At the SG4 level, SnHg<sub>2</sub>GeAs<sub>4</sub> (No. 82) shows a volume of 27 Å³ per atom. At the PBEsol level, FeRuAl2 (P4/mmm) shows a volume of 13 Å³ per atom. At the HSEsol level, Co<sub>3</sub>RuTaTi (No. 160) shows a volume of 12 Å³ per atom. According to GAM, Al<sub>4</sub>CuCoTi<sub>4</sub> (No. 99) (SL with (m, n) = (2, 2)) has a volume of 15 Å³ per atom. At the r²SCAN+D3(BJ) level, TaPtSe4 (P-3m1) (1 + 1 superlattice) shows a volume of 22 Å³ per atom. According to PBEsol, Cu<sub>2</sub>Ba<sub>2</sub>AsSb (No. 51) has a volume of 26 Å³ per atom. According to PBEsol, CuCaSb (No. 216) has a volume of 22 Å³ per atom. Experimentally, CuCaSb (P63/mmc) has a volume of 23.29 Å³/atom (diffraction). At the MACE-MPA-0+D3(BJ) (machine-learned potential) level, LiLa2AuO2TeS (Pm) (2 + 2 superlattice) shows a volume of 19 Å³ per atom.